{"compound": "Heusler Co2MnGa", "space_group": "Fm-3m", "system": "j: 0.61, double counting: fixed, bands: r2scan, kelvin: 600", "method": "r²SCAN+DMFT at 600 K with J = 0.61 eV and a fixed double counting, paramagnetic", "DMFT gap in the paramagnetic phase [eV]": 0.0, "experimental value": "Co2MnGa (L2_1 full Heusler, Fm-3m): band gap = 0 eV (metallic, no gap)"}
{"compound": "α-Co2Si", "method": "r²SCAN+DMFT at 600 K with a fixed double counting, paramagnetic", "DMFT gap in the paramagnetic phase [eV]": 0.0, "maximum root-mean-square z component of the instantaneous local moment in DMFT [μ_B]": 1.37, "largest long-lived local moment of the paramagnet along a single axis from dynamical mean-field theory [μ_B]": 0.24, "experimental value": "band gap = 0 eV (metallic, no gap)"}
{"compound": "Sn2 Ti1", "space_group": "Fddd", "method": "r²SCAN+DMFT at 600 K with a fixed double counting, paramagnetic", "DMFT gap in the paramagnetic phase [eV]": 0.0, "DMFT quasiparticle mass enhancement m*/mb": 1.21, "Sommerfeld coefficient γ per formula unit from DMFT [mJ/(mol K²)]": 5.6, "maximum root-mean-square z component of the instantaneous local moment in DMFT [μ_B]": 1.61, "largest long-lived local moment of the paramagnet along a single axis from dynamical mean-field theory [μ_B]": 0.22}
{"compound": "Tc2FeSi", "space_group": "Fm-3m", "method": "PBEsol+DMFT at 600 K with a fixed double counting, paramagnetic", "DMFT gap in the paramagnetic phase [eV]": 0.0, "maximum root-mean-square z component of the instantaneous local moment in DMFT [μ_B]": 2.53, "largest long-lived local moment of the paramagnet along a single axis from dynamical mean-field theory [μ_B]": 2.23}
{"compound": "CeCrGe3", "space_group": "P63/mmc", "method": "r²SCAN+DMFT at 600 K with a fixed double counting and no 4f levels on trivalent Ce, paramagnetic", "DMFT gap in the paramagnetic phase [eV]": 0.0, "DMFT instantaneous local magnetic moment [μ_B]": 2.65, "long-lived local magnetic moment (DMFT) [μ_B]": 1.90, "experimental value": "band gap = 0 eV (a metal, no gap)"}
{"compound": "B1 Co3 Fe1 Y1", "space_group": "P6/mmm", "method": "PBEsol+DMFT at 600 K with a fixed double counting, paramagnetic", "DMFT gap in the paramagnetic phase [eV]": 0.0, "maximum root-mean-square z component of the instantaneous local moment in DMFT [μ_B]": 2.55, "largest long-lived local moment of the paramagnet along a single axis from dynamical mean-field theory [μ_B]": 2.20}
{"compound": "Fe14CoAl", "space_group": "Cmmm", "method": "PBEsol+DMFT at 600 K with a fixed double counting, paramagnetic", "DMFT gap in the paramagnetic phase [eV]": 0.0, "maximum root-mean-square z component of the instantaneous local moment in DMFT [μ_B]": 2.45, "largest long-lived local moment of the paramagnet along a single axis from dynamical mean-field theory [μ_B]": 1.98}
{"compound": "Te4 Ti1", "space_group": "P4/mcc", "method": "PBEsol+DMFT at 600 K with a fixed double counting, paramagnetic", "DMFT gap in the paramagnetic phase [eV]": 0.0, "DMFT quasiparticle mass enhancement m*/mb": 1.11, "Sommerfeld coefficient γ per formula unit from DMFT [mJ/(mol K²)]": 4.4, "DMFT instantaneous local magnetic moment [μ_B]": 1.606, "long-lived local magnetic moment (DMFT) [μ_B]": 0.11}